Computed values

## Ge5Sn [P-62m]
GFN1-xTB (tight binding) results
remark: without LO-TO splitting
ω_max(Γ): 238 cm^-1

## ordered AlSe0.75S0.25 [P3m1], -1% axial strain in the [11-20] direction
PBE+D3(BJ) results
mean transverse strain ε_trans: 0.220 %

## Sr2CaO3 [P-3m1], biaxial ε∥ = -2.4%, (0001) plane
SevenNet-0 (machine-learned potential) results
cell volume per atom: 15.9 Å³ per atom

## TaVSe5 [Pm], under an applied pressure of 2 GPa
PBEsol results
lattice constant a: 6.736 Å
lattice parameter b: 3.704 Å
length of lattice vector c: 7.458 Å
crystal density: 5.962 g/cc
average nearest-neighbor distance ⟨dNN⟩: 2.389 Å
minimum first-shell distance around Se: 2.318 Å

## wurtzite InAs [P63mc]
PBE results
remark: without LO-TO splitting
ω_max(Γ): 201 cm^-1
measured: InAs (P63mc): highest zone-centre phonon 217.2 cm⁻¹ (nanostructure, 78 K, Raman scattering)

## BaMnAu2 [P4/mmm]
r2SCAN results
magnetic moment per atom: 1.11 μ_B/atom

## lonsdaleite (C)
PBEsol results
remark: without LO-TO splitting
ω_max(Γ): 1310 cm^-1
measured: C (diamond, Fd-3m): highest zone-centre phonon 1332 cm⁻¹ (single crystal, T2g, Raman)

## ordered In0.5Al0.5P0.5As0.5 [Pmm2], biaxial ε∥ = -1.5%, (001) plane
PBE results
cell volume per atom: 24.4 Å³ per atom

## BiSb3S6 [R3m]
LDA results
B0: 49 GPa

## VTaSe4 [P-6m2], no spin
PBE+D3(BJ) results
cell volume per atom: 20.2 Å³ per atom

## AuBr, two-dimensional structure
PBE results
electron affinity (EA): 3.40 eV

## δ-GaSe
PBE+D3(BJ) results
remark: doubtful
mean clamped-ion dielectric constant: 7.899
measured: GaSe (phase not stated): electronic permittivity 7 (single crystal, optical dielectric constant)